DFT-HSE06 run on Al₆C₃N₂ (R3̄m) finished: average volume per atom = 11 Å³ per atom; vs measured: volume = 11.08 Å³/atom (diffraction)
r²SCAN+rVV10 run on InGa₃(BO₃)₄ (P2₁/c) finished: bulk modulus B0 = 206 GPa
DFT-r2SCAN run on WPt₃ (I4/mmm), (1 1 4)-oriented surface finished: surface energy = 2.3 J m⁻²
r²SCAN+rVV10 run on LiAl₄Sb₄Br (Pmn2₁) finished: area-weighted mean surface energy from the Wulff construction = 0.42 J m⁻², dominant facet family's share of the equilibrium crystal shape (ECS) area = 57 %, Wulff shape flatness = 2.99
r²SCAN+U, at the excited state's structure run on KGd(CO₃)₂ (C2/c) finished: energy depth of the 5d state of trivalent cerium below the conduction-band edge = 0.44 eV
DFT-r2SCAN run on Ta3Au (P4/nmm) finished: area-weighted mean surface energy from the Wulff construction = 2.19 J m⁻², dominant facet family's share of the equilibrium crystal shape (ECS) area = 27 %, Wulff shape flatness = 1.3, elongation of the equilibrium morphology = 1, Wulff crystal sphericity = 0.93, E_f of a 5 nm nanoparticle = 0.210 eV per atom
r²SCAN+U run on Mn₄Sb₂O₉ (Pbcn) finished: ρ = 5.63 g/cm3, decomposition energy ΔEd (compound minus competing phases) = 27 meV/atom
DFT-r2SCAN run on Ni₃Al₉O₁₆ (P1) finished: bulk modulus B0 = 204 GPa